Computed values

Boltzmann equation in r²SCAN gives orthorhombic SnCdCu2Te2Se2 [Fmm2] a wave-like tunneling fraction of the lattice thermal conductivity at room temperature calculated with r2SCAN of 2.26 % and a r2SCAN average phonon linewidth-to-frequency ratio at room temperature of 3.1 %.

r²SCAN, static, by perturbation theory gives wurtz-stannite MgCu2SiS4 a static powder SHG coefficient of 2.68 pm/V and a largest static nonlinear optical coefficient d for parallel polarisations of 4.42 pm/V.

r2SCAN predicts that rhombohedral In4HgP4S (11-20) [R3m] has an ionization energy of 5.55 eV.

r2SCAN predicts that HfZrMo4 [F-43m] has an intrinsic resistivity at 300 K of 12.6 μΩ cm.

r2SCAN gives orthorhombic AlTa3 [Cmcm] a formation energy per atom of -0.19 eV/atom. Measurements on AlTa3 (phase not stated) find a formation enthalpy of -37.2 kJ/mol (298 K, Knudsen effusion mass spectrometry).

HSE06 gives trigonal Bi2Ca2Se5 [P-3m1] a V/N of 29.2 Å³/atom.

r2SCAN gives hexagonal Ga3Pd2Pr (11-21) [P6/mmm] a surface energy γ of 1.26 J/m2.

r2SCAN gives Y4Fe2InGe4 [C2/m] a bulk elastic modulus of 86 GPa.

r2SCAN predicts that Y5GeSi2 [I4/mcm] has a V/N of 24.5 Å³/atom.

PBEsol gives the (0001) surface of LuCo3Be2 [P6/mmm] a surface energy γ of 2.45 J/m2.

r²SCAN+U predicts that orthorhombic MnLi2GeO4 [Pmn21] has a computed min. direct gap of 3.02 eV and a computed energy gap including spin-orbit interaction of 3.00 eV.

r2SCAN gives hexagonal Pb3BaLi2 (11-21) [P6/mmm] a surface energy γ of 0.48 J/m2.

r2SCAN predicts that osbornite (titanium nitride) has a lowest Drude plasma frequency in any crystal direction of 7.86 eV, a free-carrier plasma frequency along the direction where it is highest of 7.86 eV, an ω_p,a of 7.86 eV, an unscreened plasma frequency along b of 7.86 eV, a plasma frequency for light polarized along c of 7.86 eV and a r.m.s. velocity on the Fermi surface of 7.40 10⁵ m/s.

r2SCAN predicts that orthorhombic Ag6Cu6La [Immm] has a net magnetization of 0.00 Bohr magnetons per atom.

HSE06 predicts that orthorhombic ZrAgCsTe3 [Cmcm] has a computed min. direct gap of 0.25 eV.

r2SCAN gives tetragonal Ru2Sc3Li [P4/mmm] a formation energy per atom of -0.45 eV/atom.

r²SCAN+rVV10 predicts that rhombohedral Ca2PBr [R-3m] has a lattice thermal conductivity κ_a at room temperature from r2SCAN BTE calculations of 3.18 W/(m·K), a r2SCAN lattice thermal conductivity κ_L in the b direction at room temperature from the phonon Boltzmann equation of 3.18 W/(m·K), a c-axis κ_lat at room temperature from first-principles Boltzmann transport (r²SCAN) of 1.96 W/(m·K), a Λ_50 at room temperature (phonon BTE, r2SCAN) of 7.8 nm, an isotopically pure average lattice thermal conductivity at room temperature (r2SCAN, BTE) of 2.80 W/(m·K) and a four-phonon contribution to the total scattering rate of heat-carrying phonons at room temperature (BTE, r2SCAN) of 16.3 %.

r²SCAN+rVV10 predicts that monoclinic Sr2SiS4 [P21] has a modulus of rigidity (G) of 20 GPa and an E of 52 GPa.

r²SCAN+U predicts that monoclinic chromium vanadate [C2/m] has a maximum magnetic moment on an individual atom of 2.32 Bohr magnetons, a saturation magnetic polarisation J_s of 0.51 T and a min(E_non-FM) − E_FM of 4 meV per magnetic atom. Experiment gives CrVO4 (CrVO4 type, Cmcm) an ordered moment of 2.1 μB (for Cr, neutron diffraction).

r2SCAN predicts that orthorhombic titanyl sulfate [Pna21] has a density of 2.85 g/cm^3, a ΔE vs. competing phases of -36 meV per atom and an energy of cohesion of 5.34 eV/atom. As measured, TiO(SO4) (phase not stated) has a density of 2.96 g/cm³.

Boltzmann equation in r²SCAN predicts that tetragonal AlGaSb2 [I-42d] (temperature: 300) has an isotropic average of the lattice thermal conductivity tensor at room temperature (Boltzmann transport, r2SCAN meta-GGA) of 42.77 W/(m·K), a lattice contribution to the thermal conductivity along the least conducting axis at room temperature, calculated by solving the BTE with the r²SCAN functional of 40.56 W/(m·K), a lattice thermal conductivity anisotropy ratio κ_max/κ_min at room temperature (BTE, r2SCAN) of 1.08, an average relative linewidth ⟨Γ/ω⟩ at room temperature from the r2SCAN phonon Boltzmann equation of 0.42 % and an off-diagonal fraction κ_OD/κ_L at room temperature (BTE, r2SCAN) of 0.37 %.

Boltzmann equation in r²SCAN+D4 predicts that Si2Te [Cmcm] has an off-diagonal fraction κ_OD/κ_L at room temperature (BTE, r2SCAN) of 0.34 % and a r2SCAN+vdW average phonon linewidth-to-frequency ratio at room temperature of 0.8 %.

Boltzmann equation in r²SCAN predicts that Mg2GeO4 [Pnma] has an off-diagonal fraction κ_OD/κ_L at room temperature (BTE, r2SCAN) of 5.24 %, a lattice thermal conductivity anisotropy ratio κ_max/κ_min at room temperature (BTE, r2SCAN) of 1.90, a lattice contribution to the thermal conductivity along the least conducting axis at room temperature, calculated by solving the BTE with the r²SCAN functional of 5.31 W/(m·K), an average relative linewidth ⟨Γ/ω⟩ at room temperature from the r2SCAN phonon Boltzmann equation of 1.55 % and a κ_l,avg at room temperature (r²SCAN) of 8.14 W/(m·K).

r²SCAN, from the Fermi surface gives tetragonal Y5SbTe4 [I4/mmm] a ⟨ħω_p⟩ of 3.72 eV.

r²SCAN with the coupling to phonons predicts that rhombohedral Zn3RuTm2 [R-3m] has an electronic specific heat coefficient γ calculated with r2SCAN of 9.34 mJ/(mol K²).

r2SCAN gives monoclinic Cd3NaRbO4 (1 0 -2) [Cm] (remark: may be polar) a surface energy γ of 0.59 J/m2.

r2SCAN gives monoclinic RhMnSb6 [C2/m] a modulus of rigidity (G) of 43 GPa and an E of 105 GPa.

Boltzmann equation in r²SCAN gives monoclinic SnHfO4 [P2/c] (temperature: 300) an isotropic average of the lattice thermal conductivity tensor at room temperature (Boltzmann transport, r2SCAN meta-GGA) of 15.83 W/(m·K), a lattice contribution to the thermal conductivity along the least conducting axis at room temperature, calculated by solving the BTE with the r²SCAN functional of 12.78 W/(m·K), a lattice thermal conductivity anisotropy ratio κ_max/κ_min at room temperature (BTE, r2SCAN) of 1.42, a r2SCAN average phonon linewidth-to-frequency ratio at room temperature of 1.1 % and a wave-like tunneling fraction of the lattice thermal conductivity at room temperature calculated with r2SCAN of 1.94 %.

r2SCAN predicts that Li6Au3In [P21/m] has a V/N of 16.1 Å³/atom.

r²SCAN+rVV10 predicts that tetragonal Sr3GeO5 [I4cm] has a bulk elastic modulus of 87 GPa.

r²SCAN+rVV10 predicts that tetragonal terbium disulfide (1 1 0) [P4/nmm] has a surface energy γ of 0.71 J/m2.

r²SCANh predicts that hexagonal BABF [P-62c] has a computed bandgap of 8.18 eV. In experiments on it, the optical gap is 7.52 eV (UV absorption edge).